Computed values

crystal & space group & system & functional & remark & calculated band gap [eV] & observed \\
\hline
VTiO$_4$ & #119 & -1% [001] uniaxial strain & PBE+U & - & 0.00 & - \\
Nb$_3$CS$_2$ & #164 & - & PW91 & - & 0.00 & - \\
Sb$_2$SeTe$_2$ & - & atomically thin sheet & GGA-PBE & - & 0.63 & - \\
AgAu$_4$ & #12 & +0.5% [010] uniaxial strain & GGA-PBE & - & 0.00 & - \\
GeSi7 & Amm2 & -0.5% biaxial strain in the (100) plane & DFT-LDA & - & 0.43 & - \\
Cd$_2$Hg$_2$S$_3$Se & #156 & with the lattice vectors of Hg$_2$Zn$_2$S$_3$Se & AM05 & doubtful: the gap is so narrow that the bands may be crossed or inverted & 0.10 & - \\
NbTiN$_2$ & #10 & +1.6% biaxial (001) strain at constant perpendicular cell length & GGA-PBEsol & - & 0.00 & - \\
MoTe$_2$ & - & atomically thin sheet & GGA-PBE & - & 1.08 & - \\
MnO & #166 & -1.5% biaxial (0001) strain at constant perpendicular cell length & GGA-PBEsol & - & 0.92 & unstrained MnO (manganosite, Fm-3m): band gap 3.6 eV \\
ordered MoS$_{1.5}$Se$_{0.5}$ & #44 & (001) plane strained biaxially by +3% & PBE+D3(BJ) & - & 0.78 & MoS1.5Se0.5 (alloy, P63/mmc): optical gap 1.79 eV (1 layer, photoluminescence) \\
zinc-blende SnC & F-43m & - & HSE06@PBE & - & 1.46 & - \\
Ga$_2$NP & #8 & uniaxial ε_[001] = +1.5%, ε$_⊥$ = 0 & GGA-PBEsol & - & 0.00 & - \\
Li3Cr2Zn3 & P4mm & +0.5% biaxial strain in the (001) plane & GGA-PBE & - & 0.00 & - \\
Mo$_7$Ti & #12 & -1% [001] uniaxial strain & rev-vdW-DF2 & - & 0.00 & - \\
ordered Si$_{0.5}$Ge$_{0.5}$O$_2$ & #1 & at 2 gigapascals & PBE0@PBE & - & 7.08 & - \\
Ge$_2$ZrTiO$_6$ & #107 & at 15 gigapascals & DFT-LDA & - & 1.35 & - \\
Sc$_3$InO$_6$ & #146 & +2% biaxial (0001) strain at constant perpendicular cell length & mBJ & - & 5.33 & - \\
ordered W$_{0.5}$Mo$_{0.5}$S$_2$ & - & atomically thin sheet & r2SCAN meta-GGA & - & 1.76 & - \\
Ga$_4$Te$_2$SeS & #156 & (0001) plane strained biaxially by +1.2% & PBEsol0 & doubtful: the step to a band edge, which was taken from another method's bands, may not hold here & 1.06 & - \\
Y$_4$PO$_4$Cl & #12 & - & PBE0@PBE & - & 2.23 & - \\
Ge$_9$Si$_2$C$_5$ & #6 & - & DFT-LDA & - & 0.00 & - \\
Al$_2$CuCo & #123 & uniaxial ε_[100] = +1.5%, ε$_⊥$ = 0 & AM05 & - & 0.00 & - \\
K$_3$Sb & #194 & - & HSE06@PBE & - & 0.98 & band gap 1.1 eV (hexagonal, Na3As type, n-type) \\
ordered Ga$_{0.5}$In$_{1.5}$O$_3$ & #148 & - & HSE06@PBE & - & 2.68 & - \\